DFT results

compound, space group, case, method, volume [A^3/atom], measured
Ni5Co3B4, Amm2, -, GGA-PBE, 8.7, -
MgCu2SiO4, P-3m1, at p = 6 GPa, rigid-ion Morse (force field), 10.5, -
MnKCsF4, I4mm, -, GGA-PBEsol, 18.1, -
Sb2Te3, R-3m, -0.75% uniaxial strain along [11-20], PBE+D3(BJ), 31.4, "unstrained Sb2Te3 (R-3m): volume = 31.97 Å³/atom (302 K, diffraction)"